Computed values

| formula | symmetry | case | method | remark | result | lab value |
|---|---|---|---|---|---|---|
| RuPt5Pd4 | P4/mmm | (110) surface, 7.7 Å film | r2SCAN | doubtful | D(E) averaged from about 0.2 eV below to about 0.2 eV above EF 1.518 states/eV per atom | - |
| SbI3Cl8 | P-1 | Se substituting for I (next to 2 I), 11.1% Se | r²SCAN+D3(BJ) | - | doped-site bond distance d_avg, averaged over the 2 nearest neighbours 2.456 Å; relative change in volume per atom 1.456 % | - |
| Au4ScCa3 | No. 123 | Zn dopant on an Au site (14-fold site), 1 in every 16 substituted | MACE-MPA-0 (machine-learned potential) | - | substitutional energy 1.12 eV | - |
| Ag2BaSiS2Te2(100) slab | No. 5 | 17.8 Å thick film | r²SCAN-L | doubtful: it includes the strain energy of another functional's geometry | specific surface energy 0.22 J/m² | - |
| In2Sb2Se3Te3 | C2/m | - | MVS | - | D(E) averaged from about 0.2 eV below to about 0.2 eV above EF 0.191 states/eV per atom | - |
| La2Cu3AuAs4 | C222 | P substituting for As (site 3 of 3), 1 in 12 | optPBE-vdW | doubtful: it includes the strain energy of another functional's geometry | substitutional energy -0.15 eV | - |
| MnRb4Br6 | No. 167 | neutral O interstitial, periodic cell with 44 atoms | r²SCAN+rVV10 | - | total spin magnetic moment of the cell 20 Bohr magnetons; highest spin moment of any atom 4.636 Bohr magnetons | - |
| CuAgLa2(110) slab | No. 123 | 5.2 Å thick film | HISS | - | calculated energy band gap 0.00 eV | - |
| CuPdTiHf(110) slab | No. 99 | 6.8 Å thick film | r2SCAN | - | D(E) averaged from about 0.2 eV below to about 0.2 eV above EF 0.773 states/eV per atom | - |
| Sb2SSeI2 | No. 6 | two-dimensional crystal, 1L | PBEsol+D3(BJ) | doubtful | IP 5.81 eV | - |
| CuV2O6 | P-1 | - | r2SCAN | - | highest spin moment of any atom 0.662 Bohr magnetons | ordered moment 0.72 μB (for Cu, assuming one of two possible magnetic structures, extrapolated to 0 K, by neutron diffraction, on a powder) |
| CuCo2Ru(100) slab | No. 119 | 3.5 Å thick film | r2SCAN | - | specific surface energy 2.32 J/m² | - |